Simulation summary

Crystal; Space group; System; Theory; Remark; Result; experimental value
CuAgAl2S4; I-4; -; PET-OMat-S (machine-learned potential); -; elastic Debye temperature θ_D 328.6 K; -
(010)-oriented MnCoSi surface; Pnma, #62; 5.3 Å slab; DFT (r2SCAN); -; total magnetic moment per atom 1.5 μB per atom; -
ordered Ga0.5Al0.5As0.5P0.5; I2_12_12_1, #24; -; r2SCAN+D3(BJ)-ATM; -; "G_H 50.54 GPa; polycrystalline Young's modulus (Hill) 126.2 GPa; Poisson's ratio (Hill) 0.249; hardness (Vickers, empirical estimate) 7.632 GPa; speed of sound (longitudinal, polycrystalline) 6.193 km s⁻¹; transverse elastic wave velocity in the polycrystal 3.582 km s⁻¹"; -
Cd2ZnS3; P3m1, #156; point defect P_S (site 6 of 6), 16.7% P substitution; DFT (PBE); doubtful; "net spin magnetisation per cell 0.176 μ_B; max. atomic spin moment m_s 0.057 μ_B"; -
(10-10)-oriented InGa2P3 surface; P6_3mc, #186; 10.2 Å slab; PET-OMAD-S (machine-learned potential); -; surface energy γ 0.6 J m-2; -
(11-20)-oriented ScAuSi surface; P-6m2, #187; 4.2 Å slab; DFT (PBEsol); -; surface energy γ 1.6 J m-2; -
Be5O4S; R3m, #160; point defect V_Be^{0} (site 4 of 5), 40-atom simulation cell; DFT (LDA); doubtful; "net spin magnetisation per cell 0.489 μ_B; max. atomic spin moment m_s 0.104 μ_B"; -
(100)-oriented Ga2S2Se surface; Imm2, #44; 7.5 Å slab; PBEsol+D3(BJ); -; ionization potential 6.2 eV; -
Zr3CN2; P-3m1; Ta substituting for Zr (next to 3 C and 3 N), 1 in 12; DFT (PBEsol); -; energy of substitution 1.1 eV; -
CsSr2AsCl2; P-6m2, #187; point defect V_As^{0}, 24-atom simulation cell; PW91; doubtful: the moment doesn't fit the electron count, so bands are partly filled on this k-mesh; "net spin magnetisation per cell 0.780 μ_B; max. atomic spin moment m_s 0.019 μ_B"; -
orthorhombic LaInO3; Pnma; -; MACE-MPA-0+D3(BJ) (machine-learned potential); -; volume 14 Å3/atom; volume = 13.97 Å³/atom (295 K, diffraction)
Ti3AlCrN5; Cm, #8; -; DFT (PBEsol); -; "electronic density of states near the Fermi level (within about 0.4 eV) 0.328 states/eV per atom; spin polarization P close to the Fermi level -13.96 %; max. atomic spin moment m_s 1.151 μ_B; excess enthalpy over a mechanical mixture of C2/m Ti3Cr2N5 and C2/m Ti3Al2N5 -11.55 meV per atom"; -